Calculated properties

## Nb2AlSb3 (P-4m2)
rSCAN results
computed E$_{g}$: 0.00 eV

## cubic GaPtTa (#216)
DFT (PBEsol) results
computed E$_{g}$: 0.99 eV

## ZrTiTa4Mo6 (C2/m)
DFT (PBEsol) results
computed E$_{g}$: 0.00 eV

## monoclinic BaHfO$_{8}$Sb$_{2}$ (#12), at the lattice parameters of BaHfAs$_{2}$O$_{8}$
evGW@r2SCAN results
computed E$_{g}$: 5.31 eV

## monoclinic As$_{2}$Ga$_{5}$P$_{3}$ (#8), at 2 GPa
DFT (LDA) results
computed E$_{g}$: 1.29 eV
lab value: GaAs0.4P0.6 (alloy, F-43m) at ambient pressure: band gap = 2.1 eV (300 K)

## cubic BPbTi$_{3}$ (#221), at the lattice parameters of Ti$_{3}$GaB
DFT (r2SCAN) results
computed E$_{g}$: 0.00 eV

## hexagonal hafnium diboride, uniaxially strained by +2% along [1$\bar{1}$00]
SOGGA results
computed E$_{g}$: 0.00 eV
lab value: unstrained HfB2 (P6/mmm): band gap = 0 eV (a metal, no gap)

## tetragonal AgAl$_{2}$Ru$_{3}$Ti$_{2}$ (#119)
vdW-DF3-opt1 results
computed E$_{g}$: 0.00 eV

## trigonal La$_{2}$Rb$_{2}$SSe$_{3}$ (#156)
GW (G0W0 from r2SCAN) results
computed E$_{g}$: 3.57 eV

## monoclinic AlGaSe$_{4}$Y$_{6}$ (#12), under biaxial strain of +1% in the (001) plane
DFT (PBEsol) results
computed E$_{g}$: 0.00 eV

## rock-salt CdS (Fm-3m), +1% uniaxial strain along [111]
PBE0 results
computed E$_{g}$: 1.47 eV
lab value: unstrained CdS (phase not stated): band gap = 2.4 eV (direct, bulk)

## rhombohedral AuCa$_{2}$Co$_{3}$ (#166), under biaxial strain of -2% in the (10$\bar{1}$0) plane
PBEsol+SOC results
computed E$_{g}$: 0.00 eV

## orthorhombic InS$_{3}$Sb (#36), uniaxially strained by -1.2% along [010]
r2SCAN+D3(BJ)-ATM results
computed E$_{g}$: 0.81 eV

## tetragonal Pd$_{5}$Se$_{2}$Sn (#139), under biaxial strain of -1.5% in the (001) plane
r2SCAN+D3(BJ)-ATM results
computed E$_{g}$: 0.00 eV

## Ca2LaTaO6 (R-3)
hybrid DFT (HSE06) results
computed E$_{g}$: 5.10 eV

## monoclinic GeS$_{3}$SeZn$_{2}$ (#8)
GW (G0W0 from PBEsol) results
computed E$_{g}$: 3.33 eV